Calculations on Sn2ZnCdTe4 (space group P3m1, no. 156) with rev-vdW-DF2 yield a volume per atom of 35.0 A^3/atom. With SevenNet-l3i5 (machine-learned potential), we obtain for LuHfZr2N4 (space group P2/m, no. 10) a volume per atom of 12.3 A^3/atom. With r2SCAN meta-GGA, we obtain for Ag3In (space group I4/mmm, no. 139) (under uniaxial strain of -0.8% in the [001] direction) a volume per atom of 18.4 A^3/atom. Measurements on unstrained Ag3In (Pm-3m) find a volume of 17.79 Å³/atom (diffraction). With PET-MAD-S 1.6 (machine-learned potential), we obtain for B2SbAs (space group Cm, no. 8) (Cm ordered phase, 44% dissimilar pairs) a volume per atom of 15.9 A^3/atom. With r2SCAN meta-GGA, we obtain for TaPd (space group P4/nmm) (+3% biaxial strain in the (001) plane) a volume per atom of 16.9 A^3/atom. With r2SCAN meta-GGA, we obtain for Ru4CoAl5 (space group P4/mmm) a volume per atom of 12.9 A^3/atom. Calculations on Mg2InSbN4 (space group Pmn21) with r2SCAN meta-GGA yield a volume per atom of 13.9 A^3/atom. Calculations on MnFeGe2 (space group Cmmm, no. 65) with PET-OMat-S (machine-learned potential) yield a volume per atom of 12.3 A^3/atom. With DFT (PBEsol), we obtain for Mo3Te4 (space group R-3, no. 148) (under uniaxial strain of -1% in the [0001] direction) a volume per atom of 24.7 A^3/atom. Experimentally, unstrained Mo3Te4 (R-3) has a volume of 24.94 Å³/atom (293 K, diffraction). With rev-vdW-DF2, we obtain for ZnAs2Te (space group R3m) (-0.5% biaxial strain in the (0001) plane) a volume per atom of 25.3 A^3/atom. Calculations on Al5NAs2Sb2 (space group Cm, no. 8) with SevenNet-l3i5 (machine-learned potential) yield a volume per atom of 23.5 A^3/atom. With r2SCAN meta-GGA, we obtain for K2TaAlO6 (space group Fm-3m, no. 225) (under uniaxial strain of -1.5% in the [001] direction) a volume per atom of 11.8 A^3/atom.